Task: estimate the WC result for CuCo (P-6m2) (lattice fixed to that of RhCo).
Answer: density of states within about 0.2 eV of the Fermi level 1.137 states/eV per atom, mean Fermi velocity 2.901 10⁵ m/s, spin polarisation near the Fermi level -69.26 % and largest spin moment on one atom 1.857 μB

Task: estimate the LDA result for rock-salt vanadium nitride.
Answer: density of states within about 0.2 eV of the Fermi level 0.800 states/eV per atom, mean Fermi velocity 4.611 10⁵ m/s, shear modulus (Hill average) 181.6 GPa, Young's modulus (Hill average) 467.2 GPa, elastic constant C11 748.5 GPa and elastic constant C12 173.7 GPa
Experimentally, it has a shear modulus of 159 GPa (isotropic average) and a Young's modulus of 357 GPa (NaCl type). Experimentally, VN (Fm-3m) has a C12 of 135 GPa (film, line-focus acoustic microscopy). Experimentally, VN (cubic, Fm-3m) has a C11 of 530 GPa (epitaxial single-crystal film on MgO(001), 1.2 um thick, SAW velocity directional variation).

Q: What does PBEsol give for Cu5In4Sn (Cm)?
A: The density of states within about 0.2 eV of the Fermi level is 0.293 states/eV per atom.

Task: estimate the PBE result for PtZn (P63/mmc) (lattice fixed to that of PtSn) (remark: doubtful).
Answer: density of states within about 0.2 eV of the Fermi level 0.345 states/eV per atom

Task: estimate the optB88-vdW result for Ta2WCN2 (P-6m2).
Answer: density of states within about 0.2 eV of the Fermi level 0.273 states/eV per atom

Task: estimate the PBEsol result for CdSnSSe (Amm2) (at 6 GPa).
Answer: density of states within about 0.2 eV of the Fermi level 0.211 states/eV per atom and mean Fermi velocity 5.973 10⁵ m/s

Q: What does r²SCAN give for Mg2ScTa (Pmm2) (biaxial ε_∥ = +1.6%, (001) plane)?
A: The density of states within about 0.2 eV of the Fermi level is 0.872 states/eV per atom.

Task: estimate the RPBE result for Hf2ZrTiSi4 (Pm).
Answer: density of states within about 0.2 eV of the Fermi level 0.261 states/eV per atom

Task: estimate the r2SCAN+rVV10 result for Cr3Co3Ir2 (P-6m2).
Answer: density of states within about 0.2 eV of the Fermi level 1.004 states/eV per atom

Task: estimate the SCAN result for CeHfN2 (P4/mmm).
Answer: density of states within about 0.2 eV of the Fermi level 0.659 states/eV per atom and mean Fermi velocity 4.266 10⁵ m/s

Q: What does PBE+D4 give for copper(II) sulfide (CuS) (P42/mmc) (uniaxially strained by -3% along [110])?
A: The density of states within about 0.2 eV of the Fermi level is 0.385 states/eV per atom, the mean Fermi velocity is 6.264 10⁵ m/s, the energy relative to the unstrained cell is -0.169 meV/atom and the uniaxial stress, positive in tension is 0.094 GPa.

Task: estimate the WC result for Hf3NbC4 (Pm-3m).
Answer: density of states within about 0.2 eV of the Fermi level 0.204 states/eV per atom

Task: estimate the rev-vdW-DF2 result for a two-dimensional structure of NiSBr.
Answer: density of states within about 0.2 eV of the Fermi level 0.661 states/eV per atom

Task: estimate the LDA (VWN) result for AuCuNiSn (F-43m).
Answer: density of states within about 0.2 eV of the Fermi level 0.466 states/eV per atom and mean Fermi velocity 7.050 10⁵ m/s

Q: What does PBEsol+SOC give for La2Ni2I (P-6m2)?
A: The density of states within about 0.2 eV of the Fermi level is 0.927 states/eV per atom.

Q: What does GFN1-xTB (tight binding) give for R8 germanium?
A: The density of states within about 0.2 eV of the Fermi level is 0.090 states/eV per atom, the shear modulus (Hill average) is 33.97 GPa, the Young's modulus (Hill average) is 85.68 GPa, the energy relative to the P63/mmc structure is 148.7 meV/atom, the Poisson's ratio (Hill average) is 0.261 and the Vickers hardness (empirical estimate) is 5.130 GPa.
As measured, Ge (Fd-3m) has a shear modulus of 55 GPa (polycrystal, 298 K), a Young's modulus of 133 GPa (polycrystal, 298 K) and a Poisson's ratio of 0.28. As measured, Ge (diamond, Fd-3m) has a Knoop hardness of 780 kgf/mm² (300 K).

Task: estimate the r²SCAN result for Ge2Ga2Te5 (Cm).
Answer: density of states within about 0.2 eV of the Fermi level 0.260 states/eV per atom

Q: What does r²SCAN give for Ba2HfNbO6 (P4/mmm)?
A: The density of states within about 0.2 eV of the Fermi level is 0.242 states/eV per atom.

Task: estimate the r²SCAN result for NbW2CN2 (C2).
Answer: density of states within about 0.2 eV of the Fermi level 0.298 states/eV per atom

Q: What does AM05 give for Fe2Pt3Ni3 (P4mm) (uniaxially strained by +2% along [001])?
A: The density of states within about 0.2 eV of the Fermi level is 0.868 states/eV per atom, the spin polarisation near the Fermi level is -58.15 % and the largest spin moment on one atom is 2.998 μB.

Q: What does r2SCAN+rVV10 give for AgBiSe2 (P4/mmm)?
A: The density of states within about 0.2 eV of the Fermi level is 0.233 states/eV per atom.

Q: What does PBEsol give for Ni2CuInBi (P3m1)?
A: The density of states within about 0.2 eV of the Fermi level is 0.360 states/eV per atom.

Q: What does r²SCAN give for Pt3Ni3Sn2 (P-4m2) (on the lattice of Pt3Ni3Pb2) (remark: doubtful)?
A: The density of states within about 0.2 eV of the Fermi level is 0.409 states/eV per atom.

Task: estimate the revTPSS result for hexagonal close-packed magnesium (pressure: 3 GPa) (remark: doubtful).
Answer: density of states within about 0.2 eV of the Fermi level 0.350 states/eV per atom